DFT results

## ZnRhF6 (space group R-3)
r²SCAN results
remark: the magnetic order is undecided
max. atomic moment: 0.58 μB
saturation magnetisation μ_0M_s: 0.12 T
E(lowest non-FM order) − E(FM): 0.0 meV per magnetic atom

## YPd$_{5}$Au$_{2}$ (space group P4/mmm, No. 123)
r²SCAN results
Au d-band centre (occupied states only): -3.99 eV

## K$_{2}$(OH)Br (space group P2$_{1}$/m, No. 11)
r²SCAN results
modulus of rigidity: 10 GPa
E: 25 GPa

## calcite-type SrCO$_{3}$
r²SCAN results
magnetization M: 0.00 Bohr magnetons per atom

## TmFeNi$_{3}$B$_{4}$ (space group Pmn2$_{1}$, No. 31)
GGA-PBE results
remark: 4f moments left out
magnetization M: 0.00 Bohr magnetons per atom

## Na5VO4(SO4) (space group P21), gap: HSE06, wavelength: 589, thickness: 500
r2SCAN with independent particles and HSE06's gap, where absorption reaches 1 per μm results
E(α = 1 μm⁻¹): 5.90 eV

## SrBiO$_{3}$ (space group P2$_{1}$/c, No. 14)
r2SCAN+D3 results
magnetization M: 0.00 Bohr magnetons per atom

## Ba$_{2}$CoAsO$_{6}$ (space group R$\bar{3}$m, No. 166)
the learned potential PET-OMATPES, at its own relaxed structure and not DFT's results
volume V after geometry optimisation with a machine-learned force field: 13.01 Å³/atom
MLIP formation energy (MLIP-relaxed structures): -2.181 eV atom⁻¹
machine-learned force field energy above the hull of competing phases at MLFF-optimised geometries: 100 meV per atom

## Li$_{2}$V$_{4}$O$_{11}$ (space group C2/m, No. 12)
r2SCAN+rVV10 results
calculated density: 3.49 g/cm³
energy of cohesion: 5.71 eV atom⁻¹

## K$_{2}$ZnSi$_{5}$S$_{12}$ (space group P1, No. 1)
r2SCAN+rVV10 results
calculated bandgap: 3.28 eV

## ThHfTe$_{5}$ (space group P2$_{1}$/m, No. 11)
HSE results
calculated bandgap: 0.95 eV

## Ac2MnPdO6 (space group R-3)
r2SCAN+U results
heat of formation: -2.62 eV atom⁻¹

## RbNiO2 (space group C2/m)
HSE results
calculated bandgap: 3.05 eV

## TiBrClF (space group P4$_{2}$mc, No. 105)
r2SCAN+rVV10 results
remark: the magnetic order is undecided
magnetization M: 0.25 Bohr magnetons per atom

## ZrNCl (space group P3m1)
HSE results
calculated min. direct gap: 4.53 eV
experimental value: ZrNCl (R-3m): smallest direct gap 3.4 eV (at an unstated temperature, by optical absorption)

## elpasolite-type Cs$_{2}$KAgF$_{6}$
GGA-PBE results
cell volume per atom: 20.8 Å³/atom
experimental value: volume 19.31 Å³/atom (diffraction)

## AlF$_{3}$ (space group R32, No. 155)
r²SCAN results
cell volume per atom: 11.1 Å³/atom
experimental value: volume 10.86 Å³/atom (diffraction)

## Ruddlesden-Popper Ba$_{2}$ZrO$_{4}$ (space group I4/mmm, No. 139)
HSE results
cell volume per atom: 16.8 Å³/atom
experimental value: volume 17.16 Å³/atom (diffraction)

## NiPdAs (space group P$\bar{6}$2m, No. 189)
r²SCAN results
calculated density: 9.64 g/cm³
energy of cohesion: 4.18 eV atom⁻¹
density of states at the Fermi level: 0.62 per eV per atom
experimental value: NiPdAs (majakite): density 10.42 g/cm³ (X-ray density)

## natisite-type Li$_{2}$TiSiO$_{5}$
HSE results
calculated min. direct gap: 5.62 eV

## TlIn2F7 (space group Cmmm)
HSE results
heat of formation: -2.50 eV atom⁻¹

## NiFeBr$_{4}$ (space group P2$_{1}$, No. 4)
r2SCAN+U+rVV10 results
decomposition energy (negative if stable): 4 meV per atom

## LiFeSe2 (space group Pc)
HSE results
calculated bandgap: 1.56 eV

## PtCuGa$_{3}$ (space group P3m1, No. 156)
r2SCAN+rVV10 results
cell volume per atom: 15.6 Å³/atom